First-principles data

hexagonal indium monosulfide (InS) (P6₃/mmc), two-dimensional structure, 1 layer; DFT (PBE); CBM depth below vacuum 4.22 eV
TiAl (C2/m); DFT (PBE); DOS near EF (about ±0.2 eV) 0.662 states/eV per atom; average Fermi velocity 3.229 10⁵ m/s
Al4Se3S (P3m1); HSEsol; calculated widest DOS gap near the Fermi level EF 1.793 eV; calculated highest occupied to lowest unoccupied eigenvalue gap 1.793 eV
tetragonal CdY₂Se₄ (I4₁/amd), point defect As_Se, 1 in 16; DFT (PBEsol) (remark: doubtful); total spin magnetic moment of the cell 0.221 Bohr magnetons; largest atomic spin magnetic moment 0.058 Bohr magnetons
zinc-blende magnesium selenide (F4̄3m), (110) surface plane, 8.4 Å film; HSE06@PBE; CBM depth below vacuum 3.22 eV
rhombohedral BiSbTe₃ (R3m), two-dimensional structure, 2 layers; PBE+D3(BJ) (remark: doubtful); CBM depth below vacuum 4.42 eV
YPtSb (F-43m), Zr substituting for Y, 1 in 8; DFT (PBE) (remark: doubtful); substitutional energy 1.20 eV
tungsten disulfide (WS₂), two-dimensional structure; HSEsol; ionisation energy 6.18 eV
orthorhombic ordered Ba₀.₅Sr₀.₅Si₆ (Amm2); DFT-LDA; crystal density 3.518 g cm⁻³; mean nearest-neighbour (NN) spacing 2.488 Å; cell parameter a 11.65 Å; b-axis length 4.460 Å; unit cell dimension c 10.21 Å; mean bond length at the Sr site for 18-fold coordination 3.357 Å
orthorhombic lead selenide (PbSe) (Cmcm); rev-vdW-DF2; atomic volume 28.7 A^3/atom; vs observed: PbSe (Fm-3m): volume = 28.67 Å³/atom (298 K, diffraction)
RuGe (Pm-3m), Pd substituting for Ru, 1 in 16; mBJ (remark: doubtful); total spin magnetic moment of the cell 0.222 Bohr magnetons; largest atomic spin magnetic moment 0.095 Bohr magnetons
monoclinic yttrium niobate (YNbO₄) (P2/c); DFT (r2SCAN); formation energy from the elements -3.52 eV/atom
Na2PtAs2 (Cmcm); PET-OMat-S (machine-learned potential); formation energy from the elements -0.42 eV/atom
hexagonal NiPdSi (P6̄2m); DFT (PBE); cell parameter a 6.151 Å; unit cell dimension c 3.508 Å; crystal density 8.373 g cm⁻³; mean nearest-neighbour (NN) spacing 2.379 Å; min. internuclear distance 2.335 Å
trigonal molybdenum phosphide (MoP) (P3m1), point defect W_Mo, under +1.2% of biaxial strain in the (0001) plane, 1 in 18; DFT (PBEsol); cell parameter a 3.248 Å; unit cell dimension c 3.151 Å; ⟨d⟩ from the doped site to its 6 NNs 2.452 Å; relative change in mean atomic volume 0.037 %
2H-SnS2 (P-3m1), sheet, 4 layers; RPBE+D3(BJ); CBM depth below vacuum 5.41 eV; vs observed: SnS2 (P-3m1): electron affinity = 4.16 eV (single crystal, 300 K, slight surface contamination, possible band bending, XPS and IPES)
cubic ordered Zn₀.₂₅Cd₀.₇₅Te (P4̄3m); Stillinger-Weber (force field); atomic volume 32.5 A^3/atom
ordered Cd₀.₅Zn₀.₅Te, (112̄0)-oriented film, about 9 Å thick ({110} on the underlying cubic axes); DFT (PBEsol); CBM depth below vacuum 3.67 eV
trigonal NbTa₂C₃ (P3̄m1), point defect W_Nb, 1 in 4; DFT (r2SCAN); DOS near EF (about ±0.4 eV) 0.307 states/eV per atom
trigonal Al₃CuPt (P3m1), neutral point defect Al_Pt, 30-atom cell; DFT (PBE); average outward relaxation of the first-neighbor shell around the defect 0.035 Å; maximum change in position of a host atom 0.206 Å
tetragonal MgCaSe₂ (P4/mmm); DFT (r2SCAN); average electron effective mass 0.29 m0
trigonal ordered Cd₀.₅Zn₀.₅S₀.₇₅Te₀.₂₅ (P3m1), (112̄0) surface plane, 6.1 Å film; DFT (PBEsol); CBM depth below vacuum 3.78 eV
trigonal Ga₂ZnNi (P3̄m1), (101̄0) surface plane, 16.7 Å film; DFT (PBEsol); surface energy σ 1.04 J/m²
B2 OsTi, point defect Au_Os, 1 in 16; DFT (PBEsol); cell parameter a 3.069 Å; ⟨d⟩ from the doped site to its 8 NNs 2.704 Å; relative change in mean atomic volume 0.815 %